DFT results

At the DFT-PBEsol level, InGaS3 (C2/m, no. 12) (+0.5% (001) biaxial strain) shows a strain energy of 0.335 meV per atom and a mean in-plane stress (negative in compression) of 0.675 GPa.
At the DFT-PBE level, ZrPb3S4Se4 (P3m1, no. 156) shows a density of states within about 0.4 eV of the Fermi energy of 0.407 states/eV per atom.
According to DFT-PBE, wurtzite CdSe (P63mc, no. 186) (+3% uniaxial deformation along [0001], cell otherwise fixed) (remark: without LO-TO splitting) has a highest Γ-point phonon frequency of 162 cm^-1.
At the DFT-r2SCAN level, alpha-NiS (P63/mmc) shows a lowest zone-centre optic mode frequency (negative when imaginary) of 96.95 cm^-1.
According to DFT-r2SCAN, ZrO2 (P42/nmc, no. 137) (+3.6% uniaxial deformation along [110], cell otherwise fixed) has a computed minimum vertical band gap of 4.409 eV. In the lab, ZrO2 (tetragonal, P42/nmc) shows a smallest direct gap of 5.87 eV (film, nanostructure, 5 nm layers in Al2O3 nanolaminate, Al2O3 absorption subtracted, optical transmission and reflection).
According to DFT-PBEsol, Ba4Co2P3Cl3 (C2/m, no. 12) has a crystallographic density D_x of 4.279 g/cm³, a mean NN distance of 2.649 angstrom, a lattice parameter a of 17.41 angstrom, a unit-cell edge length b of 4.468 angstrom, a unit-cell parameter c of 8.815 angstrom and a ∠(a, c) of the conventional cell of 101.2 deg.
At the DFT-PBEsol level, InAlO3 (R3) (+2.25% biaxial strain in the (0001) plane) shows a strain energy of 14.12 meV per atom and a mean in-plane stress (negative in compression) of 9.307 GPa.
According to DFT-PBEsol, V6CN5 (P2/m, no. 10) (+1% (001) biaxial strain) has a volume of 8.6 Å³ per atom.
At the r²SCAN+D3(BJ) level, ordered Sn0.25Ge0.25Si0.5Se2 (Imm2, no. 44) shows a density of states within about 0.4 eV of the Fermi energy of 0.313 states/eV per atom.
At the PET-OMat-S (machine-learned potential) level, defect chalcopyrite ZnGa2Se4 (-2% (001) biaxial strain) shows a volume of 24.6 Å³ per atom.
At the DFT-PBE level, TiO2 (Fm-3m) (on the lattice of ZrO2) shows an electron band mass of 0.92 m_e. Experiment gives unstrained TiO2 (anatase, I41/amd) an electron mass of 1 m_e (single crystal).
At the MACE-MPA-0 (machine-learned potential) level, NiPd5Ge2Si (Pm, no. 6) shows a lowest zone-centre optic mode frequency (negative when imaginary) of 32.53 cm^-1.
At the DFT-r2SCAN level, ordered Zr0.75Ti0.25PtSi (Pm, no. 6) (+1% (001) biaxial strain) shows a longest Pt bond length in the first coordination shell of 3.069 angstrom and an ε_⊥ (normal to the (001) plane) of -0.672 %.
At the SevenNet-l3i5 (machine-learned potential) level, ordered Sn0.5Ge0.4Si0.1 (R3m, no. 160) shows a lowest zone-centre optic mode frequency (negative when imaginary) of 25.46 cm^-1.
At the DFT-PBEsol level, Fe3CoPdNi (Amm2, no. 38) (under uniaxial strain of +1.5% in the [001] direction) shows a longest Pd bond length in the first coordination shell of 2.605 angstrom and an average transverse strain of -0.580 %.
According to PET-OMat-S (machine-learned potential), NiRhZnSi (F-43m, no. 216) (at a pressure of 6 GPa) has a volume of 12.3 Å³ per atom.
According to MACE-MPA-0 (machine-learned potential), ZnGeSi2N4 (I-4) (remark: without LO-TO splitting) has a highest Γ-point phonon frequency of 872 cm^-1.
According to DFT-PBE, TaNb5C6 (Pmm2) has a density of states within about 0.4 eV of the Fermi energy of 0.726 states/eV per atom.
According to revPBE, a free-standing 2D crystal of CuO (in-plane uniaxial ε = -1.2%, ⊥ shortest lattice translation) has a computed band gap of 0.00 eV.
According to DFT-PBEsol, L10 TiGa (+0.8% (001) biaxial strain) has a lowest zone-centre optic mode frequency (negative when imaginary) of 199.7 cm^-1.
According to DFT-r2SCAN, ordered TaSi0.5Ge0.5 (Pmm2, no. 25) has a volume of 16.3 Å³ per atom.
At the DFT-PBEsol level, Ge2Si (P3m1, no. 156) (under uniaxial strain of -2% in the [11-20] direction) shows a strain energy of 3.950 meV per atom and a uniaxial stress (tension positive) of -2.854 GPa.
According to DFT-PBEsol, CsCl-type SiCo (Pm-3m, no. 221) (remark: doubtful: the cell is unstable against strain in DFT) has a bulk modulus B_0 of 231 GPa. Experimentally, SiCo (P213) has a bulk modulus of 207 GPa.
According to PBE+D4, GaAlO3 (R3m) (-2% biaxial strain in the (0001) plane) has a hole conductivity effective mass (directional harmonic mean) of 0.843 m_e, a strain energy of 13.32 meV per atom and a mean in-plane stress (negative in compression) of -11.04 GPa.
At the rigid-ion Morse (force field) level, ilmenite-type MgGeO3 (R-3, no. 148) (under uniaxial strain of +0.75% in the [11-20] direction) shows a volume of 10.0 Å³ per atom. Measurements on unstrained MgGeO3 (R-3) find a volume of 9.67 Å³/atom (diffraction).
According to BLYP, CsAuAgCl3 (Ama2) (+2.4% biaxial strain in the (001) plane) (remark: doubtful) has a hole conductivity effective mass (directional harmonic mean) of 3.944 m_e.
At the DFT-r2SCAN level, CaCl2 (P42/mnm, no. 136) shows a hole conductivity effective mass (directional harmonic mean) of 2.137 m_e and a temperature of fusion (T_fus) of 994.3 K. Measurements on it find a melting point of 1045 K (quoted from Patnaik).
At the r²SCAN+rVV10 level, CuI-V (under uniaxial strain of -2% in the [110] direction) shows a volume of 26.3 Å³ per atom. When unstrained CuI (F-43m) is measured, the volume is 29.08 Å³/atom (diffraction).
At the DFT-PBEsol level, Sn2Cd4Se3Te3 (Cm) shows a crystallographic density D_x of 6.970 g/cm³, a mean NN distance of 2.845 angstrom, a lattice parameter a of 7.266 angstrom, a unit-cell edge length b of 12.57 angstrom, a unit-cell parameter c of 7.224 angstrom and a ∠(a, c) of the conventional cell of 109.3 deg.
According to SevenNet-0+D3(BJ) (machine-learned potential), GaYN2 (P3m1) (remark: doubtful: it relaxed to a cell whose proportions differ from the given one's by over 8%) has a Hill shear modulus of 30.00 GPa, an aggregate Young's modulus Y (VRH) of 83.24 GPa, a single-crystal elastic constant C11 of 174.0 GPa, a single-crystal elastic constant C12 of 107.5 GPa, a single-crystal elastic constant C13 of 111.8 GPa and a single-crystal elastic constant C33 of 123.8 GPa.
According to PBE+D3(BJ), ZrCl4 (P2/c, no. 13) (remark: doubtful) has an electron band mass of 3.17 m_e.
At the MACE-MPA-0 (machine-learned potential) level, ordered Cd0.25Mg0.75O (P3m1, no. 156) shows a volume of 13.3 Å³ per atom.